Computed values

CaCdBr4 (P2/m) was studied in PBE+D4 (remark: without LO-TO splitting), where its highest Γ-point phonon frequency equals 224 cm^-1.
Cu4FeAs2O10 (P-1) was studied in PBE+U, where its net spin moment equals 0.12 μ_B/atom.
Within r2SCAN+D3(BJ), AlPS4 (I222) (remark: without LO-TO splitting) is found to have a highest Γ-point phonon frequency of 592 cm^-1.
FeCrSi2 (P21) (+3% uniaxial strain along [100], other dimensions held) was studied in rSCAN, where its density of states within about 0.2 eV of the Fermi energy equals 0.618 states/eV per atom, its spin polarization around the Fermi energy equals -44.56 % and its largest on-site spin moment equals 1.128 μ_B.
LiIO3 (P63) (+1% biaxial strain in the (0001) plane) was studied in PBE, where its lowest zone-center optical phonon frequency (negative if imaginary) equals 72.53 cm^-1, its mean clamped-ion dielectric constant equals 3.550, its zero-frequency electronic refractive index (directional average) equals 1.884 and its birefringence (ne − no) equals -0.148. Experiment gives unstrained LiIO3 (P63) an electronic permittivity of 3.61 (in the basal plane, measured optical dielectric tensor). Experiment gives unstrained LiIO3 (hexagonal, P63) a refractive index of 1.883 (at 633 nm). Experiment gives unstrained LiIO3 (α, P63) a size of the birefringence of 0.15 (single crystal, approximate, no - ne).
cinnabar (mercury sulfide) was studied in GW (G0W0 from PBE), where its theoretical electronic band gap equals 1.72 eV. Experimentally, it has a band gap of 2.0 eV (α (cinnabar, hexagonal)).
Within PBE, Ni2AgSn (Fm-3m) is found to have a ρ of 9.622 g cm⁻³, a ⟨dNN⟩ of 2.681 Å, a lattice parameter a of 6.192 Å and an average of the 8 shortest interatomic distances from the Ag site of 2.681 Å.
RhCo (R-3m) (+1.6% [0001] uniaxial strain) was studied in PBEsol, where its V/N equals 12.3 Å³ per atom.
Within PBE, germanium nitride (I-43d) is found to have a lattice parameter a of 6.897 Å, a ρ of 5.545 g cm⁻³ and a ⟨dNN⟩ of 1.872 Å. In experiments on Ge3N4 (phase not stated), the density is 5.2 g/cm³.
Within HSE06@PBE, wurtzite magnesium oxide (P63mc) (+1% biaxial strain parallel to (10-10)) is found to have a theoretical electronic band gap of 4.96 eV. In the lab, unstrained MgO (cubic, Fm-3m) shows a band gap of 7.5 eV.
C16 Zr2Ni (I4/mcm) (+3% biaxial strain in the (001) plane) was studied in r2SCAN, where its V/N equals 18.8 Å³ per atom. When unstrained Zr2Ni (I4/mcm) is measured, the volume is 18.32 Å³/atom (diffraction).
Within PBE, WCrO4 (Cmmm) is found to have a net spin moment of 0.00 μ_B/atom.
Within RPBE, orthorhombic tridymite (SiO2) (C2221) (+2% biaxial strain in the (001) plane) is found to have a strain-induced change in total energy of 2.606 meV per atom and an average in-plane normal stress (+ tensile, − compressive) of 1.443 GPa.
LiNbSe3 (R-3c) was studied in PET-MAD-S 1.6 (machine-learned potential), where its V/N equals 22.6 Å³ per atom.
sodium bismuth titanate (R3) (-0.8% [0001] uniaxial strain) was studied in r2SCAN, where its strain-induced change in total energy equals 0.395 meV per atom and its longitudinal stress in uniaxial tension (+) or compression (−) equals -1.357 GPa.
Si6Ge3CSn2 (Cm) ((001) in-plane biaxial strain of -2.25%, no out-of-plane cell relaxation) was studied in GFN1-xTB (tight binding), where its strain-induced change in total energy equals 11.54 meV per atom and its average in-plane normal stress (+ tensile, − compressive) equals -3.823 GPa.